First-principles data

- tetragonal Pd<sub>8</sub>STe (space group P-4): r2SCAN volume 16.0 Å³ per atom
- Ta2MoO8 (space group Cmm2), at 15 GPa: r2SCAN volume 13.0 Å³ per atom
- litharge (lead(II) oxide), uniaxially strained by -1% along [100]: r2SCAN+rVV10 volume 19.8 Å³ per atom [lab value: unstrained PbO (P4/nmm): volume 19.83 Å³/atom (295 K, diffraction)]
- KNaTa2O6 (space group Amm2), at 10 GPa: PET-OMat-S (machine-learned potential) volume 12.2 Å³ per atom
- orthorhombic Cu<sub>2</sub>S<sub>2</sub>Se<sub>2</sub>SiZn (space group Fmm2), 8 GPa: PET-OMAD-S (machine-learned potential) volume 17.6 Å³ per atom
- trigonal Al<sub>2</sub>Ga<sub>2</sub>NP<sub>3</sub> (space group P3m1), uniaxially strained by +3% along [0001]: r2SCAN volume 18.1 Å³ per atom
- orthorhombic magnesium orthotitanate (space group Imma), 12 GPa: MACE-MPA-0 (machine-learned potential) volume 10.3 Å³ per atom
- hexagonal cesium vanadium trichloride (space group P6<sub>3</sub>/mmc): PET-OMat-S (machine-learned potential) volume 29.8 Å³ per atom [lab value: volume 27.28 Å³/atom (diffraction)]
- NiPd2Fe (space group P4/mmm), +1% biaxial strain in the (001) plane: PBEsol volume 13.0 Å³ per atom
- 1T-platinum disulfide (space group P-3m1), (10-10)-plane biaxial strain: +2%: HSE06+D3 volume 19.0 Å³ per atom [lab value: unstrained PtS2 (P-3m1): volume 18.26 Å³/atom (diffraction)]
- FeAu (space group R-3m), spins ferromagnetic: OFR2 volume 14.7 Å³ per atom
- orthorhombic Cu<sub>2</sub>HgS<sub>4</sub>Sn (space group Ama2): PET-OMat-S (machine-learned potential) volume 22.0 Å³ per atom
- L10 FeNi (space group P4/mmm), uniaxially strained by +1.2% along [001]: PBEsol volume 10.8 Å³ per atom [lab value: unstrained FeNi (P4/mmm): volume 11.49 Å³/atom (diffraction)]
- perovskite magnesium metagermanate (space group Pnma): MACE-MPA-0+D3(BJ) (machine-learned potential) volume 9.3 Å³ per atom [lab value: MgGeO3 (C2/c): volume 10.88 Å³/atom (293 K, diffraction)]
- orthorhombic AlGa<sub>3</sub>N<sub>3</sub>P (space group Imm2), Cm site ordering, fraction of unlike pairs = 42%: PBEsol volume 13.2 Å³ per atom
- tetragonal OsPd<sub>4</sub>Sc<sub>5</sub> (space group P4/mmm): r2SCAN+rVV10 volume 17.4 Å³ per atom
- rhombohedral CrF<sub>6</sub>Ni (space group R-3), (0001)-plane biaxial strain: -3%: r2SCAN volume 10.9 Å³ per atom
- As1 Lu2 Te1 (space group P63/mmc): PBEsol volume 24.2 Å³ per atom
- Sn2S2SeTe (space group P21/m): PBEsol volume 25.9 Å³ per atom
- MnPb4 (space group Fmmm), -1% biaxial strain in the (001) plane: CHGNet 0.3.0 (machine-learned potential) (remark: not the ground state) volume 30.7 Å³ per atom
- tetragonal vanadium digermanide (space group I4/mmm): r2SCAN volume 14.5 Å³ per atom
- orthorhombic Nb<sub>3</sub>Ni<sub>4</sub>Ru<sub>5</sub> (space group Pmmm): r2SCAN volume 13.4 Å³ per atom
- cubic CaFeMgO<sub>6</sub>Sr (space group F-43m): OFR2 volume 12.5 Å³ per atom
- orthorhombic yttrium orthosilicate (space group Pnma): PBEsol volume 14.8 Å³ per atom [lab value: Y2SiO5 (C2/c): volume 13.32 Å³/atom (diffraction)]
- triclinic C<sub>30</sub>H<sub>36</sub>Br<sub>2</sub>N<sub>2</sub>O<sub>4</sub> (space group P-1), 0.5 GPa: r2SCAN+D4 (remark: doubtful: the cell isn't fully relaxed) volume 8.9 Å³ per atom [lab value: C30H36Br2N2O4 (P-1) at ambient pressure: volume 9.52 Å³/atom (153 K, diffraction)]
- monoclinic AgAsLi<sub>2</sub>S<sub>3</sub>Se (space group Cm), (100)-plane biaxial strain: -2.4%: MACE-MPA-0 (machine-learned potential) volume 21.9 Å³ per atom
- KCN (space group Cc), at 1.5 GPa: r2SCAN volume 20.8 Å³ per atom
- orthorhombic C<sub>6</sub>HfTa<sub>6</sub>V<sub>2</sub> (space group Immm), (010)-plane biaxial strain: -1.2%: PET-OMAD-S (machine-learned potential) volume 12.2 Å³ per atom
- IrCo6Ni5 (space group Cmmm), +3% uniaxial strain along [001]: PBEsol volume 10.9 Å³ per atom
- tetragonal Ga<sub>2</sub>Hg<sub>2</sub>Sr (space group P4/nmm), (110)-plane biaxial strain: +2%: r2SCAN volume 24.4 Å³ per atom
- tetragonal HfNNb (space group P4/nmm): mBEEF volume 13.7 Å³ per atom
- FeNiPt2 (space group P-1): r2SCAN volume 13.6 Å³ per atom